Relaxed structures from a DFT study of Gd on Pb's site in Pb2ZrTiO6 (R3m)

They can include metastable forms and reference structures, such as a clean host or a free molecule. Learned potentials proposed many of the starting structures, and made any amorphous part.

A periodic cell (1 Gd, 36 O, 11 Pb, 6 Ti and 6 Zr atoms, charge +1), relaxed in r2SCAN with forces of up to 0.18 eV/Å left:
60
Lattice="5.7339 -6.621 -4.7477 -2.867 8.2762 -4.7477 5.7339 6.621 4.7477" pbc="T T T"
O 4.285 2.38 -7.66
O 3.036 0.085 -7.633
Ti 2.87 1.644 -6.276
O 2.914 3.319 -5.376
O 5.756 -1.674 -5.3
O 4.323 0.849 -5.302
O 4.316 5.841 -5.28
O 1.364 5.819 -5.204
O 7.243 6.043 -5.207
Pb 5.684 3.236 -4.778
Gd -2.559 8.107 -4.724
Zr 5.694 -0.022 -3.866
Zr 8.593 4.919 -3.874
Zr 2.868 4.95 -3.889
O 7.389 8.95 -3.047
O 7.216 -0.906 -2.876
O 5.788 1.73 -2.857
O 4.4 4.039 -2.906
O 1.575 8.995 -2.874
O 4.317 8.97 -2.874
O 4.16 -0.882 -2.826
O 1.436 3.978 -2.823
O 7.117 4.058 -2.832
O 2.961 6.666 -2.829
Pb 6.001 -3.296 -2.49
Pb 8.491 1.673 -2.455
Pb 5.622 6.635 -2.49
Pb 2.792 1.73 -2.445
Pb -0.035 6.58 -2.437
Ti 2.936 -1.655 -1.495
Ti 8.68 -1.624 -1.483
Ti -0.017 3.276 -1.476
Ti 5.72 3.307 -1.493
Ti 2.853 8.292 -1.509
O 2.642 0.007 -0.55
O 8.525 0.059 -0.61
O 4.243 2.483 -0.593
O 9.972 2.533 -0.577
O 5.713 4.959 -0.575
O 4.296 7.445 -0.553
O 7.179 7.476 -0.579
O 2.924 9.965 -0.592
O 1.304 2.346 -0.482
O 7.123 2.494 -0.503
O 1.473 7.446 -0.522
O 4.201 12.59 -0.541
Pb 5.906 -0.035 -0.059
Pb 8.537 4.953 -0.053
Pb 2.838 5.052 -0.062
Pb 5.735 9.902 -0.005
Zr 5.704 6.626 0.837
Zr 8.697 1.64 0.875
Zr 2.976 1.659 0.887
O 4.446 10.732 1.847
O 4.192 5.741 1.883
O 7.16 5.695 1.883
O 5.738 8.335 1.917
O 2.791 3.375 1.956
O 8.491 3.372 1.957
Pb 5.936 3.392 2.26

A periodic cell (1 Gd, 36 O, 11 Pb, 6 Ti and 6 Zr atoms, charge +1), relaxed in r2SCAN with forces of up to 0.17 eV/Å left:
60
Lattice="5.7339 -6.621 -4.7477 -2.867 8.2762 -4.7477 5.7339 6.621 4.7477" pbc="T T T"
O 3.029 0.076 -7.603
O 4.128 2.589 -7.609
Ti 2.875 1.65 -6.259
O 5.568 -1.694 -5.257
O 4.36 0.993 -5.285
O 2.665 3.295 -5.296
O 7.25 5.936 -5.297
O 1.519 5.989 -5.324
O 4.422 5.63 -5.246
Pb 2.87 -1.6 -4.829
Pb 5.711 3.3 -4.82
Zr 5.744 0.002 -3.87
Zr 8.596 4.935 -3.854
Zr 2.857 4.978 -3.866
O 3.133 -3.154 -2.889
O 3.988 -0.436 -2.889
O 0.5 1.733 -2.9
O 5.922 1.752 -2.871
O 4.099 3.689 -2.874
O 1.225 4.314 -2.864
O 6.923 4.265 -2.872
O 1.434 8.895 -2.869
O 7.152 8.911 -2.853
O 7.127 -1.013 -2.801
O 3.072 6.704 -2.825
O 4.161 9.222 -2.84
Pb 8.572 1.612 -2.466
Pb 0.043 6.652 -2.473
Pb 5.774 6.665 -2.48
Pb 5.729 -3.35 -2.446
Gd 2.878 1.654 -2.384
Ti 8.596 -1.66 -1.477
Ti 2.846 -1.644 -1.498
Ti 0.02 3.318 -1.5
Ti 5.728 3.289 -1.501
Ti 2.885 8.291 -1.486
O 2.656 0.059 -0.617
O 4.356 2.268 -0.613
O 10.173 2.298 -0.585
O 1.593 2.636 -0.625
O 5.504 4.942 -0.571
O 2.701 9.941 -0.559
O 8.444 -0.009 -0.524
O 7.204 2.619 -0.538
O 1.517 7.327 -0.543
O 7.287 7.277 -0.546
O 4.381 7.635 -0.502
O 4.402 12.308 -0.535
Pb 5.765 0.013 -0.059
Pb 2.869 4.974 -0.069
Pb 5.749 9.929 -0.073
Zr 2.869 1.66 0.883
Zr 8.615 1.685 0.873
Zr 5.736 6.609 0.867
O 3.057 3.428 1.872
O 7.138 5.555 1.872
O 4.128 5.953 1.913
O 4.289 10.471 1.879
Pb 5.716 3.325 2.299
Pb 5.723 6.589 4.668

A periodic cell (1 Gd, 36 O, 11 Pb, 6 Ti and 6 Zr atoms, charge +1), relaxed in r2SCAN with forces of up to 0.17 eV/Å left:
60
Lattice="5.7339 -6.621 -4.7477 -2.867 8.2762 -4.7477 5.7339 6.621 4.7477" pbc="T T T"
O 4.276 2.272 -7.609
Ti 2.847 1.68 -6.261
O 5.925 -1.666 -5.335
O 4.152 0.661 -5.287
O 3.015 3.279 -5.284
O 1.299 5.682 -5.262
O 7.052 5.668 -5.276
O 4.21 5.91 -5.291
Pb 2.892 -1.586 -4.826
Pb 5.697 3.325 -4.807
Zr 5.74 -0.003 -3.879
Zr 8.583 4.949 -3.863
Zr 2.861 4.979 -3.859
O 4.345 -1.104 -2.884
O 1.757 -0.399 -2.888
O 5.256 1.697 -2.857
O 1.571 3.695 -2.885
O 7.136 3.885 -2.864
O 4.413 4.191 -2.853
O -1.218 4.295 -2.88
O 8.379 6.711 -2.875
O 1.588 9.207 -2.868
O 7.324 -0.699 -2.84
O 2.661 6.693 -2.803
O 4.3 8.911 -2.848
O 7.274 9.209 -2.844
Pb 5.734 -3.268 -2.452
Pb 8.659 1.61 -2.472
Pb -0.057 6.659 -2.467
Pb 5.739 6.727 -2.478
Gd 2.901 1.731 -2.383
Ti 8.594 -1.653 -1.482
Ti 2.863 -1.623 -1.495
Ti 0.005 3.302 -1.505
Ti 5.726 3.337 -1.493
Ti 2.845 8.272 -1.483
O 3.078 0.076 -0.625
O 1.372 2.294 -0.621
O 7.005 2.31 -0.556
O 4.14 2.632 -0.594
O 7.051 7.617 -0.568
O 3.013 9.959 -0.566
O 4.196 12.641 -0.57
O 8.735 0.001 -0.53
O 9.971 2.636 -0.542
O 5.848 4.937 -0.505
O 4.193 7.347 -0.525
O 1.333 7.637 -0.509
Pb 5.723 0.037 -0.07
Pb 2.908 4.987 -0.06
Pb 5.732 9.926 -0.084
Zr 2.847 1.661 0.887
Zr 8.574 1.709 0.874
Zr 5.746 6.634 0.88
O 2.678 3.426 1.881
O 8.321 3.477 1.87
O 4.32 5.629 1.931
O 5.469 8.382 1.87
Pb 5.708 3.27 2.297
Pb 5.688 6.604 4.67

A periodic cell (1 Gd, 36 O, 11 Pb, 6 Ti and 6 Zr atoms, charge +1), relaxed in r2SCAN with forces of up to 0.20 eV/Å left:
60
Lattice="5.7339 -6.621 -4.7477 -2.867 8.2762 -4.7477 5.7339 6.621 4.7477" pbc="T T T"
O 4.327 2.324 -7.6
O 1.585 2.608 -7.591
Ti 2.886 1.727 -6.26
O 5.955 -1.625 -5.341
O 4.211 0.705 -5.289
O 3.05 3.302 -5.263
O 1.366 5.727 -5.275
O 7.131 5.722 -5.288
O 4.29 5.908 -5.269
Pb 2.954 -1.539 -4.82
Pb 5.712 3.349 -4.801
Zr 5.805 0.023 -3.88
Zr 2.881 5.043 -3.862
Zr 8.598 4.98 -3.869
O 4.408 -1.091 -2.895
O 1.825 -0.362 -2.895
O 1.576 3.763 -2.892
O 7.134 3.961 -2.864
O -1.193 4.337 -2.886
O 8.471 6.754 -2.885
O 4.363 8.959 -2.851
O 1.647 9.241 -2.864
O 7.374 -0.689 -2.829
O 5.336 1.71 -2.846
O 4.362 4.104 -2.838
O 2.744 6.736 -2.792
Pb 8.734 1.608 -2.469
Pb -0.081 6.663 -2.48
Pb 5.761 6.834 -2.482
Pb 5.757 -3.214 -2.45
Gd 2.992 1.881 -2.377
Ti 2.91 -1.555 -1.503
Ti 8.649 -1.632 -1.481
Ti 0.06 3.346 -1.51
Ti 5.788 3.385 -1.485
Ti 2.878 8.299 -1.484
O 3.136 0.12 -0.62
O 1.442 2.366 -0.623
O 7.061 2.355 -0.555
O 4.218 2.654 -0.565
O 7.097 7.633 -0.591
O 3.074 10.005 -0.57
O 4.264 12.689 -0.569
O 8.785 0.034 -0.537
O 10.029 2.662 -0.542
O 5.867 4.974 -0.5
O 4.258 7.405 -0.527
O 1.401 7.676 -0.489
Pb 5.768 0.099 -0.074
Pb 2.987 5.02 -0.051
Pb 5.734 9.979 -0.092
Zr 2.899 1.7 0.889
Zr 8.629 1.758 0.864
Zr 5.814 6.68 0.881
O 2.761 3.465 1.883
O 8.377 3.51 1.869
O 4.363 5.7 1.925
O 5.513 8.428 1.866
Pb 5.763 3.297 2.294
Pb 5.737 6.636 4.667

A periodic cell (1 Gd, 78 O, 25 Pb, 13 Ti and 13 Zr atoms, charge +1), relaxed in r2SCAN:
130
Lattice="11.4679 -3.3105 4.7477 8.6009 1.6552 -9.4954 2.867 8.2762 9.4954" pbc="T T T"
O 9.871 2.592 -7.611
Ti 8.601 1.666 -6.253
O 7.274 0.693 -5.299
O 12.96 0.734 -5.288
O 10.107 0.997 -5.303
O 8.425 3.293 -5.293
Pb 11.466 3.267 -4.806
Zr 11.464 0.001 -3.859
Zr 17.201 0.016 -3.858
Zr 8.608 4.966 -3.86
O 18.635 -1.007 -2.862
O 15.591 -0.727 -2.87
O 9.733 -0.448 -2.874
O 6.205 1.732 -2.87
O 11.643 1.752 -2.868
O 17.334 1.768 -2.855
O 9.866 3.706 -2.868
O 12.665 4.248 -2.869
O 7 4.25 -2.874
O 12.88 -1.011 -2.839
Pb 14.344 1.618 -2.436
Gd 8.603 1.663 -2.375
Pb 11.504 6.68 -2.439
Ti 14.336 -1.658 -1.476
Ti 5.756 3.319 -1.493
Ti 11.466 3.293 -1.489
Ti 17.199 3.322 -1.482
O 14.204 0.012 -0.566
O 8.41 0.078 -0.615
O 4.425 2.33 -0.575
O 10.071 2.291 -0.615
O 7.326 2.623 -0.618
O 18.69 2.59 -0.553
O 11.272 4.947 -0.579
O 12.95 7.334 -0.575
O 10.096 7.58 -0.553
O 2.72 -0.005 -0.539
O 15.831 2.393 -0.543
O 12.928 2.59 -0.532
O 17.092 4.973 -0.545
Pb 17.253 0.005 -0.06
Pb 5.73 0.012 -0.037
Pb 11.478 0.028 -0.041
Pb 14.344 4.944 -0.015
Pb 8.597 4.969 -0.039
Zr 14.364 1.638 0.901
Zr 2.875 1.668 0.886
Zr 8.602 1.667 0.907
Zr 11.467 6.614 0.884
Zr 17.194 6.635 0.895
O 11.61 -1.558 1.905
O 15.8 0.566 1.873
O 4.298 0.662 1.904
O 10.063 0.671 1.886
O 6.997 0.911 1.876
O 12.772 0.894 1.898
O 3.01 3.426 1.883
O 8.74 3.429 1.881
O 14.491 3.392 1.896
O 20.215 3.396 1.902
O 7.18 5.643 1.903
O 12.912 5.605 1.874
O 18.645 5.617 1.88
O 9.879 5.893 1.9
O 15.611 5.869 1.901
O 11.64 8.375 1.874
Pb 8.592 -1.646 2.323
Pb 14.252 -1.643 2.309
Pb 5.739 3.337 2.325
Pb 11.495 3.316 2.324
Pb 17.241 3.34 2.304
Pb 8.609 8.262 2.306
Pb 14.338 8.294 2.308
Ti 5.729 0.009 3.263
Ti 11.464 0.017 3.264
Ti 8.6 4.976 3.264
Ti 14.339 4.97 3.267
Ti 20.078 4.978 3.263
O 10.098 -0.915 4.198
O 7.223 -0.71 4.187
O 12.977 -0.706 4.187
O 17.107 1.639 4.196
O 5.597 1.665 4.202
O 11.36 1.664 4.206
O 7.226 4.047 4.205
O 12.971 4.024 4.187
O 18.695 4.054 4.195
O 4.366 4.27 4.188
O 10.095 4.259 4.201
O 15.819 4.253 4.206
O 8.484 6.632 4.199
O 14.174 6.621 4.21
O 19.94 6.637 4.18
Pb 8.601 1.686 4.728
Pb 14.319 1.677 4.719
Pb 5.731 6.631 4.717
Pb 17.208 6.633 4.722
Pb 11.441 6.663 4.681
Zr 5.709 3.308 5.648
Zr 11.468 3.349 5.647
Zr 17.208 3.32 5.637
Zr 8.598 8.284 5.638
O 12.913 2.33 6.641
O 9.887 2.58 6.643
O 15.609 2.581 6.638
O 5.865 5.081 6.626
O 11.683 5.133 6.617
O 4.299 7.291 6.636
O 10.026 7.256 6.624
O 7.173 2.346 6.652
O 17.355 5.073 6.651
O 7.016 7.55 6.66
Pb 11.477 0.023 7.049
Pb 14.354 4.92 7.055
Pb 8.546 4.984 7.055
Ti 14.339 1.658 8.013
Ti 5.725 6.636 8.014
Ti 11.445 6.647 7.998
O 14.21 3.324 8.934
O 10.102 5.73 8.948
O 7.213 5.897 8.944
O 12.974 5.981 8.915
O 12.977 0.71 8.957
O 15.848 5.691 8.956
O 18.715 5.941 8.964
Pb 11.447 3.306 9.47
Zr 14.319 4.99 10.372
O 12.738 4.216 11.372
O 8.726 6.722 11.399
Pb 14.336 4.967 14.206

A periodic cell (1 Gd, 78 O, 25 Pb, 13 Ti and 13 Zr atoms, charge +1), relaxed in r2SCAN:
130
Lattice="11.4679 -3.3105 4.7477 8.6009 1.6552 -9.4954 2.867 8.2762 9.4954" pbc="T T T"
O 10.045 2.311 -7.6
Ti 8.608 1.665 -6.251
O 15.711 0.741 -5.306
O 7.09 0.991 -5.318
O 12.831 0.974 -5.28
O 8.745 3.306 -5.313
O 9.922 0.726 -5.248
Pb 11.419 3.316 -4.811
Zr 11.491 0 -3.861
Zr 17.227 0.014 -3.87
Zr 8.599 4.98 -3.862
O 15.77 -0.989 -2.867
O 18.81 -0.748 -2.884
O 5.535 1.759 -2.888
O 7.31 3.716 -2.889
O 12.851 3.9 -2.883
O 10.129 4.116 -2.874
O 13.071 -0.736 -2.847
O 11.066 1.69 -2.822
O 17.064 1.759 -2.849
Gd 8.665 1.748 -2.384
Pb 14.411 1.653 -2.438
Pb 11.463 6.709 -2.436
Ti 14.356 -1.651 -1.492
Ti 5.749 3.306 -1.507
Ti 11.472 3.326 -1.489
Ti 17.216 3.313 -1.484
O 2.981 0 -0.563
O 14.498 -0.003 -0.551
O 8.827 0.088 -0.634
O 7.15 2.3 -0.638
O 12.81 2.351 -0.56
O 4.283 2.581 -0.562
O 9.904 2.622 -0.594
O 15.704 2.608 -0.568
O 11.55 4.952 -0.563
O 12.841 7.545 -0.571
O 18.56 2.381 -0.526
O 9.986 7.379 -0.547
Pb 11.48 0.03 -0.05
Pb 17.217 -0.028 -0.069
Pb 5.741 0.028 -0.048
Pb 8.629 4.979 -0.038
Pb 14.373 4.98 -0.031
Zr 2.881 1.664 0.889
Zr 8.608 1.664 0.896
Zr 14.358 1.652 0.891
Zr 11.476 6.622 0.891
O 11.354 -1.543 1.897
O 7.158 0.646 1.867
O 12.921 0.68 1.91
O 4.46 0.906 1.892
O 10.219 0.934 1.876
O 16.008 0.951 1.872
O 2.722 3.418 1.884
O 8.454 3.424 1.874
O 14.245 3.411 1.883
O 19.945 3.397 1.915
O 10.021 5.641 1.893
O 15.783 5.634 1.871
O 7.323 5.888 1.913
O 13.071 5.85 1.876
O 18.813 5.877 1.866
O 11.348 8.37 1.894
Pb 14.354 -1.674 2.306
Pb 8.626 -1.648 2.32
Pb 5.743 3.323 2.32
Pb 11.467 3.299 2.318
Pb 17.132 3.369 2.3
Pb 8.606 8.28 2.301
Pb 14.376 8.287 2.301
Ti 5.741 0.01 3.262
Ti 11.491 0.015 3.262
Ti 8.605 4.977 3.265
Ti 14.328 4.974 3.254
Ti 20.065 4.971 3.265
O 12.853 -0.908 4.203
O 9.983 -0.7 4.183
O 17.397 1.636 4.173
O 5.875 1.667 4.179
O 11.599 1.67 4.203
O 4.244 4.043 4.186
O 9.972 4.015 4.174
O 15.725 4.04 4.176
O 7.118 4.247 4.204
O 12.862 4.251 4.205
O 18.583 4.276 4.199
O 8.766 6.615 4.228
O 14.459 6.63 4.174
O 20.195 6.643 4.172
Pb 8.604 1.676 4.709
Pb 14.293 1.671 4.721
Pb 5.761 6.611 4.719
Pb 17.237 6.625 4.712
Pb 11.504 6.686 4.687
Zr 5.709 3.294 5.639
Zr 17.211 3.305 5.629
Zr 11.455 3.355 5.645
Zr 8.622 8.288 5.635
O 10.008 2.339 6.64
O 15.744 2.335 6.632
O 7.304 2.551 6.635
O 13.025 2.558 6.646
O 5.604 5.052 6.636
O 11.241 5.133 6.613
O 17.066 5.071 6.618
O 12.941 7.214 6.615
O 4.46 7.509 6.623
O 10.367 7.853 6.606
O 7.189 7.278 6.652
Pb 11.51 0.026 7.049
Pb 8.58 4.911 7.042
Pb 14.379 5.002 7.048
Ti 14.342 1.677 8.008
Ti 5.75 6.618 8.006
Ti 11.497 6.67 7.989
O 8.722 3.331 8.925
O 14.438 3.313 8.944
O 12.825 5.723 8.948
O 18.59 5.684 8.927
O 15.722 5.899 8.929
O 9.966 6.003 8.909
O 12.856 0.912 8.951
O 7.093 5.686 8.95
Pb 11.504 3.325 9.475
Zr 8.627 4.999 10.37
Zr 14.352 4.995 10.378
O 12.913 3.965 11.375
O 8.442 6.723 11.4
Pb 14.355 4.965 14.207

A periodic cell (1 Gd, 36 O, 11 Pb, 6 Ti and 6 Zr atoms, charge +1), relaxed in r2SCAN with forces of up to 0.23 eV/Å left:
60
Lattice="5.7339 -6.621 -4.7477 -2.867 8.2762 -4.7477 5.7339 6.621 4.7477" pbc="T T T"
O 4.18 2.496 -7.585
Ti 2.866 1.656 -6.243
O 5.618 -1.681 -5.294
O 2.786 3.304 -5.3
O 4.384 5.669 -5.263
O 1.5 5.846 -5.346
O 7.225 5.815 -5.333
O 4.213 0.862 -5.194
Pb 3.012 -1.553 -4.829
Pb 5.64 3.29 -4.788
Zr 5.872 -0.056 -3.892
Zr 2.848 4.952 -3.858
Zr 8.523 4.958 -3.863
O 4.205 -0.684 -2.864
O 5.592 1.684 -2.856
O 6.946 4.095 -2.887
O 1.194 4.246 -2.889
O 2.888 6.71 -2.853
O 7.185 8.98 -2.877
O 1.569 9.103 -2.854
O 7.238 -0.98 -2.787
O 1.635 -0.651 -2.799
O 4.142 3.805 -2.823
O 8.646 6.707 -2.843
O 4.286 9.035 -2.844
Pb 8.813 1.688 -2.479
Pb -0.038 6.489 -2.482
Pb 5.724 6.876 -2.509
Pb 5.741 -3.319 -2.392
Gd 3.252 1.45 -2.387
Ti 2.853 -1.68 -1.488
Ti 8.604 -1.637 -1.488
Ti 0.1 3.257 -1.536
Ti 5.786 3.309 -1.491
Ti 2.855 8.257 -1.491
O 1.575 2.461 -0.721
O 2.976 0.02 -0.551
O 4.355 2.355 -0.572
O 10.134 2.374 -0.562
O 7.196 2.478 -0.585
O 1.433 7.444 -0.552
O 7.154 7.418 -0.578
O 2.882 9.933 -0.562
O 8.619 -0.047 -0.503
O 5.606 4.882 -0.462
O 4.301 7.465 -0.548
O 4.389 12.41 -0.48
Pb 11.405 -0.024 -0.059
Pb 3.071 4.929 -0.084
Pb 5.632 9.971 -0.084
Pb 5.733 -0.012 -0.045
Zr 8.6 1.731 0.846
Zr 2.857 1.614 0.869
Zr 5.805 6.616 0.871
O 3.042 3.404 1.834
O 5.717 8.423 1.829
O 8.692 3.489 1.862
O 4.221 5.841 1.91
O 4.261 10.648 1.912
Pb 5.559 3.205 2.275

A periodic cell (1 Gd, 36 O, 11 Pb, 6 Ti and 6 Zr atoms, charge +1), relaxed in HSE06:
60
Lattice="5.7339 -6.621 -4.7477 -2.867 8.2762 -4.7477 5.7339 6.621 4.7477" pbc="T T T"
O 4.147 2.546 -7.627
Ti 2.882 1.647 -6.247
O 5.617 -1.69 -5.281
O 4.335 0.957 -5.302
O 2.713 3.29 -5.31
O 4.392 5.675 -5.271
O 1.487 5.945 -5.341
O 7.216 5.885 -5.314
Pb 2.873 -1.6 -4.773
Pb 0.024 3.303 -4.77
Pb 5.72 3.298 -4.775
Zr 5.748 0.005 -3.865
Zr 2.86 4.977 -3.86
Zr 8.599 4.936 -3.846
O 3.071 -3.16 -2.899
O 4.019 -0.484 -2.9
O 0.448 1.73 -2.911
O 5.857 1.75 -2.882
O 4.125 3.734 -2.883
O 6.953 4.221 -2.886
O 1.262 4.254 -2.876
O 8.704 6.697 -2.871
O 1.451 8.937 -2.884
O 7.17 8.953 -2.867
O 4.181 9.175 -2.858
O 7.155 -0.972 -2.824
O 3.01 6.704 -2.842
Pb 5.792 6.683 -2.451
Pb 5.733 -3.358 -2.417
Pb 8.574 1.607 -2.426
Gd 2.875 1.652 -2.388
Pb 0.067 6.659 -2.446
Ti 8.596 -1.66 -1.464
Ti 2.845 -1.642 -1.487
Ti 0.017 3.323 -1.487
Ti 5.729 3.29 -1.49
Ti 2.891 8.29 -1.474
O 2.708 0.056 -0.625
O 4.329 2.322 -0.622
O 10.144 2.347 -0.601
O 1.561 2.596 -0.636
O 7.182 2.571 -0.565
O 5.565 4.938 -0.586
O 7.264 7.323 -0.564
O 1.49 7.375 -0.565
O 2.752 9.937 -0.575
O 4.374 12.352 -0.555
O 8.496 -0.013 -0.542
O 4.356 7.591 -0.525
Pb 5.755 0.018 -0.011
Pb 2.874 4.967 -0.014
Zr 2.867 1.658 0.884
Zr 8.611 1.68 0.883
Zr 5.736 6.61 0.871
O 3.002 3.422 1.863
O 7.169 5.62 1.864
O 4.158 5.901 1.898
O 4.312 10.52 1.868
Pb 5.708 3.331 2.331
Pb 5.721 6.602 4.713

A periodic cell (1 Gd, 36 O, 11 Pb, 6 Ti and 6 Zr atoms, net moment 1 μB), relaxed in HSE06 with forces of up to 0.14 eV/Å left:
60
Lattice="5.7339 -6.621 -4.7477 -2.867 8.2762 -4.7477 5.7339 6.621 4.7477" pbc="T T T"
O 4.13 2.565 -7.617
Ti 2.876 1.646 -6.241
O 1.508 5.951 -5.363
O 5.557 -1.623 -5.284
O 4.329 0.994 -5.279
O 2.686 3.289 -5.314
O 4.404 5.635 -5.298
O 7.225 5.904 -5.321
Pb 2.906 -1.584 -4.783
Pb 0.015 3.33 -4.782
Pb 5.73 3.282 -4.781
Zr 5.758 -0.002 -3.872
Zr 2.878 4.98 -3.883
Zr 8.576 4.97 -3.858
O 3.079 -3.159 -2.893
O 4.019 -0.482 -2.902
O 0.458 1.727 -2.907
O 5.867 1.758 -2.885
O 4.111 3.723 -2.874
O 6.931 4.244 -2.893
O 1.269 4.313 -2.913
O 1.457 8.907 -2.883
O 4.155 9.185 -2.852
O 7.139 -1.021 -2.832
O 3.054 6.692 -2.847
O 8.722 6.691 -2.842
O 7.145 8.91 -2.846
Pb 5.741 -3.341 -2.428
Gd 2.888 1.661 -2.376
Pb 8.63 1.654 -2.406
Pb 0.063 6.645 -2.433
Pb 5.772 6.703 -2.449
Ti 0.012 3.343 -1.562
Ti 8.6 -1.65 -1.466
Ti 2.846 -1.643 -1.484
Ti 5.74 3.29 -1.491
Ti 2.888 8.301 -1.487
O 2.728 0.025 -0.613
O 4.391 2.289 -0.609
O 1.673 2.561 -0.607
O 7.187 2.588 -0.56
O 5.541 4.931 -0.572
O 1.493 7.366 -0.572
O 2.716 9.938 -0.585
O 4.394 12.32 -0.552
O 8.438 -0.062 -0.51
O 10.076 2.217 -0.548
O 7.273 7.306 -0.548
O 4.366 7.612 -0.526
Pb 5.755 0.039 -0.012
Pb 11.436 0.064 -0.043
Pb 2.85 4.921 -0.033
Zr 2.856 1.657 0.882
Zr 8.625 1.692 0.878
Zr 5.732 6.602 0.866
O 4.229 10.491 1.841
O 3.05 3.419 1.856
O 7.152 5.606 1.878
O 4.151 5.929 1.916
Pb 5.713 3.324 2.313

A periodic cell (1 Gd, 36 O, 11 Pb, 6 Ti and 6 Zr atoms, charge +1), relaxed in DD-RSH-CAM with forces of up to 0.11 eV/Å left:
60
Lattice="5.7339 -6.621 -4.7477 -2.867 8.2762 -4.7477 5.7339 6.621 4.7477" pbc="T T T"
O 4.171 2.48 -7.636
Pb 2.856 4.909 -7.112
Ti 2.89 1.646 -6.261
O 5.689 -1.681 -5.307
O 4.306 0.902 -5.322
O 2.777 3.29 -5.326
O 4.352 5.73 -5.292
O 7.183 5.832 -5.332
O 1.449 5.881 -5.349
Pb 8.583 8.257 -4.759
Pb 2.883 -1.595 -4.742
Pb 0.025 3.302 -4.738
Pb 5.721 3.303 -4.745
Pb 2.88 8.294 -4.728
Zr 5.754 0.003 -3.863
Zr 2.866 4.985 -3.854
Zr 8.604 4.938 -3.843
O 4.072 -0.575 -2.903
O 0.346 1.736 -2.917
O 5.753 1.748 -2.888
O 4.186 3.821 -2.886
O 7 4.142 -2.894
O 1.318 4.163 -2.883
O 8.616 6.705 -2.885
O 1.485 9.001 -2.889
O 7.201 9.006 -2.879
O 4.205 9.1 -2.872
O 7.211 -0.906 -2.842
O 2.916 6.712 -2.848
Gd 2.875 1.647 -2.377
Pb 8.575 1.608 -2.371
Pb 0.089 6.67 -2.396
Pb 5.811 6.688 -2.402
Ti 8.592 -1.661 -1.47
Ti 2.844 -1.641 -1.491
Ti 0.018 3.322 -1.492
Ti 5.724 3.292 -1.498
Ti 2.895 8.293 -1.478
O 8.555 -0.012 -0.561
O 2.779 0.051 -0.628
O 4.301 2.386 -0.623
O 10.106 2.397 -0.616
O 1.521 2.538 -0.639
O 7.158 2.501 -0.593
O 5.644 4.935 -0.595
O 1.458 7.435 -0.576
O 7.233 7.377 -0.586
O 2.817 9.946 -0.595
O 4.327 12.412 -0.583
O 4.33 7.538 -0.547
Pb 2.874 4.958 0.025
Zr 2.863 1.657 0.888
Zr 8.603 1.681 0.894
Zr 5.731 6.608 0.875
O 8.716 3.462 1.843
O 2.925 3.422 1.86
O 7.231 5.721 1.856
O 4.194 5.823 1.886
O 4.358 10.592 1.86
Pb 5.691 3.331 2.379

A periodic cell (36 O, 12 Pb, 6 Ti and 6 Zr atoms), relaxed in DD-RSH-CAM with forces of up to 0.12 eV/Å left:
60
Lattice="5.7339 -6.621 -4.7477 -2.867 8.2762 -4.7477 5.7339 6.621 4.7477" pbc="T T T"
O 4.199 2.445 -7.627
Ti 2.888 1.659 -6.237
O 5.719 -1.66 -5.328
O 4.292 0.847 -5.326
O 2.843 3.309 -5.336
O 1.436 5.818 -5.327
O 4.32 5.784 -5.323
O 7.165 5.812 -5.333
Pb 2.89 -1.631 -4.718
Pb 0.018 3.314 -4.717
Pb 5.749 3.318 -4.718
Pb 2.858 8.291 -4.723
Pb 8.582 8.28 -4.728
Zr 5.754 0.004 -3.856
Zr 2.877 4.969 -3.853
Zr 8.615 4.969 -3.855
O 4.214 -0.85 -2.886
O 7.252 -0.887 -2.875
O 5.757 1.757 -2.883
O 1.342 4.109 -2.88
O 4.367 4.058 -2.881
O 7.074 4.114 -2.88
O 2.861 6.721 -2.881
O 8.589 6.723 -2.882
O 1.494 9.038 -2.887
O 7.227 9.039 -2.886
O 4.202 9.068 -2.88
Pb 5.71 -3.312 -2.382
Pb 2.888 1.674 -2.387
Pb 8.625 1.65 -2.381
Pb 0.062 6.647 -2.382
Pb 5.794 6.65 -2.39
Ti 2.868 -1.654 -1.48
Ti 8.591 -1.655 -1.485
Ti 0.003 3.319 -1.48
Ti 5.746 3.321 -1.482
Ti 2.889 8.283 -1.486
O 2.859 0.001 -0.585
O 8.593 -0.006 -0.584
O 1.436 2.501 -0.584
O 4.318 2.474 -0.58
O 7.167 2.501 -0.578
O 10.055 2.47 -0.576
O 5.711 4.962 -0.58
O 1.452 7.441 -0.584
O 7.185 7.439 -0.583
O 4.297 7.479 -0.576
O 2.847 9.932 -0.584
O 4.316 12.412 -0.578
Pb 2.886 4.963 0.022
Zr 2.858 1.658 0.888
Zr 8.591 1.663 0.89
Zr 5.748 6.621 0.89
O 2.895 3.413 1.86
O 8.632 3.41 1.87
O 7.249 5.729 1.869
O 4.215 5.762 1.863
O 5.756 8.377 1.861
O 4.37 10.691 1.873
Pb 5.712 3.33 2.371
